DFT results

Formula	Space group	System	Method	Remark	Result	measured
Pb$_{3}$HfSn$_{2}$O$_{9}$ (lead hafnium tin oxide)	P4/mmm	-	GGA-PBE	doubtful: it includes the strain energy of another functional's geometry	heat of formation -1.7 eV per atom	-
Cd2SSe	P-6m2	-	PBEsol+D3(BJ)	-	mean atomic volume 21 A^3/atom	-
Y5InN6	P2/m	-	PET-MAD-S 1.6 (machine-learned potential)	-	heat of formation -1.7 eV per atom	-
Mg2HgZnO4	P4mm	-	r²SCAN	without LO-TO splitting	top zone-centre optical mode 582 cm-1	-
GeSi$_{7}$	P$\bar{4}$m2	-1% biaxial strain parallel to (001)	Tersoff (force field)	-	lowest zone-center optical phonon frequency (negative if imaginary) 135.5 cm-1	-
Ag$_{2}$ZnMnF$_{7}$ (silver zinc manganese fluoride)	Imma	-	PBE+U	-	total magnetic moment per atom 0.4 μB per atom	-
Pb$_{3}$CdSe$_{4}$ (lead cadmium selenide)	C2/m	+3% biaxial strain parallel to (100)	GGA-PBEsol	-	mean atomic volume 27 A^3/atom	-
WMoO$_{6}$ (tungsten molybdenum oxide)	P2$_{1}$/m	-	LDA	-	mean atomic volume 12 A^3/atom	-
Si$_{3}$Ge	P$\bar{4}$m2	-	GFN1-xTB (tight binding)	-	mean atomic volume 23 A^3/atom	-
1T-HfSe$_{2}$	-	-0.5% strain applied along the [11$\bar{2}$0] axis	LDA	without LO-TO splitting	top zone-centre optical mode 220 cm-1	-
Zr-Al-Pb-Sn compound Zr$_{10}$AlPb$_{6}$Sn	P$\bar{3}$1m	+0.75% strain applied along the [11$\bar{2}$0] axis	MACE-MPA-0 (machine-learned potential)	-	E$_{strain}$ 0.643 meV atom⁻¹; uniaxial tensile stress (negative in compression) 1.197 GPa	-
Zn$_{2}$SSe	Cm	-	HSE06@PBE	-	calculated band-gap energy 2.8 eV	-
GaAlS3	Cc	-	GGA-PBEsol	-	calculated band-gap energy 2.2 eV	-
ZnPb$_{2}$SnO$_{5}$ (zinc lead tin oxide)	P3m1	-	rev-vdW-DF2	-	unit-cell parameter a 3.350 Å; unit-cell parameter c 14.86 Å; density 7.801 g/cm^3; average distance from each atom to its closest neighbor 2.157 Å	-
Ni-Cu-Sn compound Ni$_{3}$Cu$_{3}$Sn$_{2}$	Pmm2	-1% biaxial strain parallel to (001)	GGA-PBE	doubtful	out-of-plane strain normal to (001) 1.408 %	-
CaTiO$_{3}$ (calcium titanium oxide)	P4mm	cell parameters taken from SrTiO$_{3}$	r2SCAN+D3(BJ)-ATM	-	static ε$_{r}$ 460	unstrained CaTiO3 (perovskite): static permittivity 170 (at 50 Hz)
SnO$_{2}$ (tin oxide)	-	2D slab	GGA-PBE	-	average in-plane Young's modulus of the sheet 116.3 N/m	-
Sc$_{3}$CoC$_{4}$ (scandium cobalt carbide)	Immm	-1% strain applied along the [100] axis	r²SCAN	-	mean atomic volume 11 A^3/atom	unstrained Sc3CoC4 (Immm): volume 11.11 Å³/atom (293 K, diffraction)
KNaCo$_{4}$Se$_{4}$ (potassium sodium cobalt selenide)	C2/m	-	GGA-PBEsol	-	density of states within about 0.2 eV of the Fermi energy 0.804 states/eV per atom; electron spin polarization in an energy window around E$_{F}$ 29.40 %; max. atomic spin moment m$_{s}$ 0.919 μB	-
CdFe$_{2}$O$_{4}$ (cadmium iron oxide)	I4$_{1}$/amd	-1% biaxial strain parallel to (001)	MACE-MPA-0 (machine-learned potential)	-	mean atomic volume 12 A^3/atom	-
Zn$_{4}$S$_{2}$SeTe	P3m1	-	GGA-PBE	without LO-TO splitting	top zone-centre optical mode 315 cm-1	-
galena (PbS)	Fm-3m	+2.4% uniaxial strain along [001]	GGA-PBEsol	-	E$_{strain}$ 6.067 meV atom⁻¹; uniaxial tensile stress (negative in compression) 2.998 GPa	-
PtGe (platinum germanide)	P2$_{1}$3	-	SCAN	-	density of states within about 0.2 eV of the Fermi energy 0.299 states/eV per atom	-
TlAg3Se2	C2/m	-1.6% biaxial strain in the (001) plane	LAK	doubtful	hole conductivity effective mass (directional harmonic mean) 0.428 m0	-